Simulation summary

compound	space group	system	theory	volume [Å³ per atom]	experimental value
orthorhombic perovskite cesium calcium iodide	-	-	r2SCAN+rVV10	43.1	-
cubic titanium nitride Ti₃₂N₃₃	P4̄3m, cubic	spin polarisation off	r²SCAN	9.5	-
trigonal CdMg₂TeSe₂	P3m1, trigonal	-	r2SCAN+rVV10	28.9	-
L12 PbPd₃	-	-	PBEsol	16.4	volume = 16.16 Å³/atom (diffraction)
Pb2MnTeO6	C2/m	-	r2SCAN+U	13.3	-
cubic ruthenium indium arsenide RuIn₁₅As₁₆	I4̄3m, cubic	-	r2SCAN+rVV10	27.7	-
orthorhombic hafnium iron silicide Hf₃Fe₂Si₃	Cmcm, orthorhombic	-	LDA	14.5	-
orthorhombic CaNaAsO₄	Cmcm, orthorhombic	-	r²SCAN	13.7	CaNaAsO4 (Pnma): volume = 14.32 Å³/atom (173 K, diffraction)
tetragonal Na-Au-Al compound NaAu₂Al₂	P4/nmm, tetragonal	-	r²SCAN	20.1	-
orthorhombic Ta₂NdO₆F	Imma, orthorhombic	-	r2SCAN+rVV10	14.2	-
tetragonal Hf-Ti-Al compound HfTi₂Al₅	I4/mmm, tetragonal	-	r²SCAN	16.4	-
anduoite (ruthenium diarsenide)	-	-	r2SCAN+rVV10	16.7	volume = 16.61 Å³/atom (diffraction)